Simulation summary

When Pb2STe in C2/m is calculated with DFT (PBE), the mean atomic volume is 38 A^3/atom.
When Ti2CO2 in I-4m2 (external pressure of 2 GPa) is calculated with DFT-LDA (remark: doubtful: it relaxed to a cell whose proportions differ from the given one's by over 8%), the calculated smallest direct gap is 0.615 eV.
When ZrSnO4 in Cmmm (-2% biaxial strain in the (010) plane) is calculated with rigid-ion Morse (force field), the mean atomic volume is 12 A^3/atom.
We ran DFT (PBE) on ω-titanium (remark: without LO-TO splitting) and found that its highest-frequency Γ mode without LO–TO splitting is 215 cm^-1.
When NbS2Cl2 in C2/m (uniaxially strained by -0.8% along [100]) is calculated with DFT-LDA (remark: doubtful), the conduction-band effective mass is 0.73 mₑ.
We ran PBEsol+D3(BJ) on SrCa2P2O8 in R-3m (uniaxially strained by +1.2% along [0001]) and found that its strain energy per atom is 1.102 meV/atom and its uniaxial stress σ (positive in tension) is 2.544 GPa.
We ran revPBE+D3(BJ) on a sheet of InS (+1.5% biaxial strain in its plane) (remark: without LO-TO splitting) and found that its highest-frequency Γ mode without LO–TO splitting is 284 cm^-1.
When RhNiAgF6 in P42nm is calculated with PBE+U, the calculated gap between occupied and unoccupied bands at the sampled k-points (may overestimate the band gap, reported as 0 below 0.1 eV) is 1.14 eV.
We ran DFT (PBE) on NiPtCo2Fe4 in Amm2 (uniaxially strained by -3.6% along [100]) and found that its magnetization M is 1.9 Bohr magnetons per atom.
When zinc-blende Si0.5Ge0.5 (+1.6% (110) biaxial strain, out-of-plane dimension fixed) is calculated with WC, the strain energy per atom is 6.683 meV/atom and the average in-plane stress (tensile positive) is 3.059 GPa.
When AuPt7 in Fm-3m is calculated with PET-OMat-S (machine-learned potential), the formation enthalpy is 0.0 eV per atom.
We ran r2SCANh on SnNiLa2O6 in P21/c and found that its maximum spin magnetic moment on a single atom is 1.712 μB.
We ran DFT-LDA on TaN (tantalum mononitride) in P-62m and found that its a-axis length is 5.148 Å, its cell length c is 2.876 Å, its volumetric mass density is 14.71 g/cm3, its average nearest-neighbor distance ⟨d_NN⟩ is 2.063 Å and its minimum distance from Ta to any other atom is 2.025 Å. When it is measured, a = 5.191, c = 2.906 Å (ε, hexagonal) and the density is 13800 kg/m³ (ε, hexagonal).
We ran DFT (PBEsol) on VN (vanadium mononitride) in P63/mmc and found that its DOS within ~0.2 eV of E_F is 0.470 states/eV per atom and its average v_F is 2.744 10⁵ m/s.
We ran DFT (PBEsol) on Fe2Zr2AsI in R3m (external pressure of 2.5 GPa) and found that its calculated electronic band gap is 0.6 eV.
We ran DFT (PBE) on ordered Mg0.75Zn0.25Se in Cmmm and found that its formation enthalpy is -1.0 eV per atom.
We ran DFT (PBEsol) on VHf3O8 in Immm and found that its magnetization M is 0.1 Bohr magnetons per atom.
When SnCd2S3 in P-3m1 is calculated with DFT (r2SCAN), the formation enthalpy is -0.6 eV per atom.
When CrInCa3O6 in R-3c is calculated with PBE+U, the magnetization M is 0.0 Bohr magnetons per atom.
When BiMnO3 (bismuth manganese trioxide) in C2/m is calculated with hybrid DFT (HSE06), the calculated electronic band gap is 0.0 eV. Experimentally, BiMnO3 (monoclinic distorted perovskite, C2/c) has a band gap of 0.9 eV (powder, soft X-ray emission and absorption).
We ran DFT (PBE) on ordered Hf0.5Zr0.5O2 in Cmmm and found that its calculated electronic band gap is 3.7 eV.
When altaite (lead(II) telluride) (external pressure of 1.5 GPa) is calculated with DFT (PBEsol) (remark: doubtful), the static dielectric constant is 138. When PbTe (rock salt, Fm-3m) at ambient pressure is measured, the static permittivity is 414.
We ran DFT (PBEsol) on Cu2SrN2 in P2/m (-1.5% equibiaxial strain in (010)) and found that its mean atomic volume is 13 A^3/atom.
When HgK4CS in R3m (-2% equibiaxial strain in (0001)) is calculated with hybrid DFT (HSE06), the calculated smallest direct gap is 1.053 eV.